Formula & Symmetry & Functional & Formation energy per atom [eV per atom] & measured \\
\hline
ZrMoC2 & R-3m & r²SCAN & -0.5 & - \\
Gd2Mn2Ni5Cu3 & R3m & r²SCAN & -0.2 & - \\
TlTaWO6 & Ima2 & r²SCAN & -2.5 & - \\
monoclinic Cu2GeS3 & - & r²SCAN & -0.4 & formation enthalpy -214 kJ/mol (by electromotive force measurements) \\
α-GeTe & R3m & r²SCAN & 0.0 & formation enthalpy -33.5 kJ/mol \\
Mo5SiP4 & P-6m2 & r²SCAN & -0.6 & - \\
Li5Ir4F & R-3m & r2SCAN+rVV10 & -0.8 & - \\
NaHTe & P21/m & r2SCAN+rVV10 & -0.5 & - \\